Computed values

Calculations on tetragonal Ca4Sn2O (I4_1/amd) with r²SCAN+rVV10 yield a volume of 23.9 A^3/atom.

With r2SCAN, we obtain for monoclinic La4IrO7 (C2/m) a volume of 15.5 A^3/atom.

With r2SCAN, we obtain for sodalite-type Ca4Al6O12S (I-43m) a volume of 16.0 A^3/atom.

Calculations on tetragonal Rb3Hg2Cl2F5 (I4/mmm) with r2SCAN yield a volume of 22.0 A^3/atom.

Calculations on Cu2Au5In (P4/mmm) with r2SCAN yield a volume of 16.4 A^3/atom.

Calculations on ZnSnSbP (I212121) with r2SCAN yield a volume of 26.8 A^3/atom.

Calculations on cubic CoPt3 (Pm-3m) with r²SCAN+rVV10 yield a volume of 14.3 A^3/atom. When it is measured, the volume is 14.06 Å³/atom (diffraction).

With r2SCAN, we obtain for orthorhombic Y2CuS (Cmcm) a volume of 21.6 A^3/atom.

Calculations on tetragonal Ni3RhAl4 (P4/mmm) with r2SCAN yield a volume of 12.1 A^3/atom.

Calculations on rhombohedral La2Au17 (R-3m) with r2SCAN yield a volume of 19.8 A^3/atom.

With r2SCAN, we obtain for tetragonal Pd3AgBe2 (P4/mmm) a volume of 12.7 A^3/atom.

Calculations on tetragonal Pd5Au2Sb (I4/mmm) with r2SCAN yield a volume of 16.2 A^3/atom.

Calculations on LaYAu3 (Cmcm) with r2SCAN yield a volume of 24.3 A^3/atom.

Calculations on Bi2S3 (R-3m) with HSE06+D3 yield a volume of 24.8 A^3/atom. Experiment gives Bi2S3 (Pnma) a volume of 24.91 Å³/atom (diffraction).

With HSEsol, we obtain for tetragonal TlAg3Cu4Al8Te16 (I-4) a volume of 29.1 A^3/atom.

Calculations on trigonal potassium aluminum sulfate (KAl(SO4)2) (P-3m1) with r2SCAN yield a volume of 13.5 A^3/atom. In the lab, KAl(SO4)2 (P321) shows a volume of 12.72 Å³/atom (diffraction).

With r2SCAN, we obtain for orthorhombic TaPd6Cu5 (Pmmm) a volume of 13.6 A^3/atom.

With r²SCAN+rVV10, we obtain for Sr3(BO3)2 (R-3c) a volume of 13.3 A^3/atom. Experimentally, it has a volume of 13.48 Å³/atom (diffraction).

Calculations on SrCuP (P63/mmc) with r²SCANh yield a volume of 20.7 A^3/atom.

Calculations on orthorhombic La2Pd4Cu3 (Cmce) with r2SCAN yield a volume of 17.9 A^3/atom.

With r²SCAN+rVV10, we obtain for tetragonal Hf4ZnIn10Al (P4mm) a volume of 20.8 A^3/atom.

Calculations on tetragonal Zn8Te7Se (P-42m) with r²SCAN+rVV10 yield a volume of 27.4 A^3/atom.

Calculations on cubic rhodium monohydride (RhH) (Fm-3m) with r2SCAN yield a volume of 8.1 A^3/atom.

Calculations on orthorhombic NaCuZrSe3 (Pnma) with r²SCAN+rVV10 yield a volume of 21.9 A^3/atom.